Simulation summary

crystal & symmetry & system & functional & remark & result & observed \\
\hline
K2TeS4 & P1, triclinic & - & AFQMC on cohesion (with the RPA's size correction) & - & AFQMC atomization energy per atom 2.933 eV atom⁻¹; correlation fraction of the cohesive energy (E_coh^corr/E_coh) 52 % & - \\
Mg2Cd2TeSe3 & C2 & - & HSE06 & - & calculated band gap 2.38 eV & - \\
B2 CoGa & Pm-3m & - & r2SCAN & - & volume 11.6 Å³ per atom & volume = 11.98 Å³/atom (diffraction) \\
Mn2ErBa3O9 & P63/mmc, hexagonal & (10-12) facet & r2SCAN & - & surface formation energy 0.96 J/m² & - \\
NbPt6Ga & P4/mmm & - & r2SCAN & - & shear modulus of elasticity 89 GPa; Young's modulus (Y) 240 GPa & - \\
anti-Ruddlesden-Popper Sr4P2O & - & - & HSE06 & - & calculated band gap 1.93 eV & - \\
InZn2AgTe4 & I-42m, tetragonal & - & r²SCAN+rVV10 & - & crystallographic density D_x 5.85 g/cc; formation energy with respect to competing phases 10 meV atom⁻¹; atomization energy per atom 2.82 eV atom⁻¹ & - \\
MgK2SiSe4 & I-42m, tetragonal & - & HSEsol & - & formation energy from the elements -1.16 eV atom⁻¹ & - \\
V2Ca3O7 & Cmc21, orthorhombic & - & HSE06 & - & calculated band gap 2.33 eV & - \\
In2Ti5Sb & I4/mmm, tetragonal & - & r²SCAN+rVV10 & - & total magnetic moment per atom 0.00 μB/atom & - \\
CdSe & Fm-3m & (100) surface & r2SCAN & - & work function Φ 5.15 eV & - \\
Al3YN4 & Cm, monoclinic & - & the RPA on the bulk modulus (on r²SCAN's orbitals) & - & B_RPA 163.9 GPa & - \\
Ti3TeS5 & P3m1, trigonal & - & the RPA on formation and cohesion (on r²SCAN's orbitals) & from hcp Ti & RPA-calculated E_form -1.29 eV atom⁻¹ & - \\
TlTi3C2 & P63/mmc, hexagonal & - & r2SCAN & - & total magnetic moment per atom 0.00 μB/atom & - \\
Ni3ZnB4O10 & P1, triclinic & - & derived from the RPA on the spins' coupling (on r²SCAN+U's orbitals) & - & ΔE_RPA = E(FM) − E(lowest antiparallel order) 2 meV per magnetic atom & - \\
ordered MgSe0.8S0.2 & R-3m, rhombohedral & - & G0W0 with spin-orbit coupling & - & calculated band gap 3.49 eV & - \\
Nb2Co3Si & P63/mmc & - & r2SCAN & - & volume 12.6 Å³ per atom & - \\
PbTi4C3 & R-3m, rhombohedral & - & r2SCAN & - & calculated band gap 0.00 eV & - \\
CoCuCsF6 & C2/c, monoclinic & (010) facet & r2SCAN & may be polar & surface formation energy 0.53 J/m² & - \\
PdMgCa & Pnma, orthorhombic & - & r²SCAN+rVV10 & - & crystallographic density D_x 4.28 g/cc; formation energy with respect to competing phases -22 meV atom⁻¹; atomization energy per atom 3.40 eV atom⁻¹; DOS(E_F) 0.40 per eV per atom & - \\
L10 RhTi & - & (110) facet & r2SCAN & - & work function Φ 4.26 eV & - \\
VTi2O4 & Fdd2, orthorhombic & (100) facet & r2SCAN & - & work function Φ 3.61 eV & - \\
Zr5Ir3 & P63/mcm & (11-22) surface & r2SCAN & perhaps lowered by a distortion & surface formation energy 1.76 J/m² & - \\
CaI4 & P-1, triclinic & - & r²SCAN+rVV10 & - & total magnetic moment per atom 0.00 μB/atom & - \\